Task: estimate the r²SCAN result for rhombohedral Th13Co8Au6Sn13 in No. 146.
Answer: site magnetic moment (max.) 1.91 μB, magnetic polarization J 0.00 T and E(lowest non-FM order) − E(FM) -1 meV per magnetic atom

Task: estimate the r²SCAN result for orthorhombic Hf3Ni4Ge4 in No. 71.
Answer: net magnetic moment μ 0.00 Bohr magnetons per atom

Task: estimate the r2SCAN+D4 result for orthorhombic antimony(III) telluride in No. 63.
Answer: ΔEf 0.01 eV per atom
As measured, Sb2Te3 (rhombohedral, R-3m) has a formation enthalpy of -56.5 kJ/mol (298 K).

Q: What does GGA-PBEsol give for Li2SiS3 in Cc?
A: The V/N is 19.1 A^3/atom.

Q: What does r2SCAN+D4 give for PBrCl8 in Cm?
A: The ΔEf is -0.49 eV per atom.

Task: estimate the PBEsol+DMFT at 600 K result for Mn3Ti3O8 in P2/c (double counting: following, kelvin: 600).
Answer: magnetic-ion share of the DOS at whichever edge of that gap has the smaller share 83 %

Task: estimate the HSE result for LiCoS2 in P-3m1.
Answer: calculated bandgap 1.79 eV

Q: What does GGA-PBE give for rhombohedral Ce2Pt8Zn9 in No. 166?
A: The site magnetic moment (max.) is 0.43 μB, the magnetic polarization J is 0.00 T, the absolute value of the spin polarization at EF is 0.0 % and the E(lowest non-FM order) − E(FM) is -3 meV per magnetic atom.

Q: What does HSE give for Li2BeO2 in Iba2?
A: The calculated bandgap is 7.92 eV.

Q: What does LAK give for tetragonal LiBeP in No. 129?
A: The V/N is 13.1 A^3/atom.
Measurements on it find a volume of 13.15 Å³/atom (diffraction).

Task: estimate the r²SCAN result for monoclinic (H3O)Cl3·H2O in No. 7.
Answer: crystal density 1.59 g cm⁻³, energy relative to the most stable decomposition products 51 meV atom⁻¹ and E_coh 2.88 eV per atom

Q: What does r2SCAN+U+rVV10 give for trigonal LiMn2Cl4 in No. 164?
A: The site magnetic moment (max.) is 4.51 μB, the magnetic polarization J is 0.00 T and the E(lowest non-FM order) − E(FM) is -158 meV per magnetic atom.

Q: What does r2SCAN+rVV10 give for trigonal ZnHfN2 in No. 156?
A: The elastic bulk modulus is 205 GPa, the shear modulus G is 93 GPa and the tensile modulus is 242 GPa.

Q: What does r²SCAN give for trigonal Ba5Ta4O15 in No. 164?
A: The crystal density is 7.94 g cm⁻³, the energy relative to the most stable decomposition products is -41 meV atom⁻¹ and the E_coh is 6.84 eV per atom.

Task: estimate the HSE result for tetragonal NaTlS2 in No. 140.
Answer: calculated minimum direct band gap 2.16 eV

Task: estimate the GGA-PBE result for chalcopyrite GaAlP2.
Answer: V/N 20.9 A^3/atom